{"formula": "Hf3Zn3N", "sg": "Fd-3m", "case": "Sb substituting for Hf, 1 in 12", "xc": "DFT-HSE06", "energy of substitution [eV]": 2.53}
{"formula": "monoclinic O3Y2(001) surface", "case": "5.6 Å film", "xc": "DFT-PBEsol", "electron affinity [eV]": 1.72, "expt.": "O3Y2 (Ia-3): electron affinity = 1.84 eV"}
{"formula": "monoclinic LaO4Ta(001) surface", "case": "11.5 Å film", "xc": "DFT-HSE06", "ionisation energy [eV]": 6.67}
{"formula": "Br5Fr4Tl", "sg": "I4", "xc": "DFT-PBEsol", "elastic tensor component C33 [GPa]": 25.86, "elastic tensor component C44 [GPa]": 2.51, "Poisson's ratio from the Hill-averaged bulk and shear moduli": 0.314, "speed of sound (longitudinal, polycrystalline) [km s⁻¹]": 1.897, "transverse wave speed c_T in a polycrystalline solid [km s⁻¹]": 0.987, "Debye temperature Θ_D from the average sound velocity [K]": 91.45}
{"formula": "PdBi2MnO6", "sg": "R3", "case": "Fe substituting for Mn, 1 in 4", "xc": "DFT-r2SCAN", "remark": "not the ground state; doubtful: the cells may be in different spin or electronic states, so their differences needn't come from the stated change", "energy of substitution [eV]": 1.82}
{"formula": "HgSe2Zn", "sg": "Pna2_1", "xc": "Stillinger-Weber (force field)", "bulk modulus K [GPa]": 58}
{"formula": "BaPtZn3(100) surface", "sg": "I4mm", "case": "8.8 Å film", "xc": "DFT-HSE06", "remark": "doubtful: it includes the strain energy of another functional's geometry", "surface energy σ [J/m^2]": 0.47}
{"formula": "C4CoCsO4", "sg": "I-4", "xc": "GW (G0W0@r²SCAN)", "theoretical max. energy gap near E_F [eV]": 6.405, "theoretical energy of the lowest unoccupied state relative to the highest occupied state [eV]": 6.405}
{"formula": "Se3Zr", "sg": "P2_1/m", "case": "Pt substituting for Zr (Pt_Zr), 12.5% Pt", "xc": "DD-RSH-CAM", "theoretical max. energy gap near E_F [eV]": 1.040, "theoretical energy of the lowest unoccupied state relative to the highest occupied state [eV]": 1.040, "expt.": "Se3Zr (P21/m): optical gap = 1.1 eV (for indirect transitions, at room temperature, from a Tauc plot of absorption, on a single crystal)"}
{"formula": "K2Pd3Se4", "sg": "Fmmm", "xc": "SevenNet-0 (machine-learned potential)", "lowest optical phonon frequency at Γ (imaginary shown as negative) [cm-1]": 22.12}
{"formula": "K5AuP2", "sg": "R-3m", "xc": "DFT-PBEsol", "lowest optical phonon frequency at Γ (imaginary shown as negative) [cm-1]": 51.05}
{"formula": "Pt2Rh5(100) surface", "sg": "I4/mmm", "case": "5.4 Å film", "xc": "DFT-PBEsol", "remark": "doubtful: the cells may differ in a second way, such as a distortion that only some of them made, so their differences needn't come from the stated change", "WF [eV]": 5.21}
{"formula": "AlBaSnZn2", "sg": "I4mm", "xc": "HSE12+SOC", "N(E) within ~0.2 eV of E_F [states/eV per atom]": 0.278}
{"formula": "Cu4Zn4Al", "sg": "I4/mmm", "xc": "DFT-PBEsol", "enthalpy of formation [eV atom⁻¹]": -0.08}
{"formula": "GeHfNi(10-10) surface", "sg": "P6_3mc", "case": "10.5 Å film", "xc": "BEEF-vdW", "WF [eV]": 5.01}
{"formula": "W3VS5Se3", "sg": "P3m1", "xc": "rVV10", "N(E) within ~0.4 eV of E_F [states/eV per atom]": 0.173, "spin polarization near the Fermi level [%]": -24.72, "highest spin magnetic moment among all atomic sites [Bohr magnetons]": 0.791}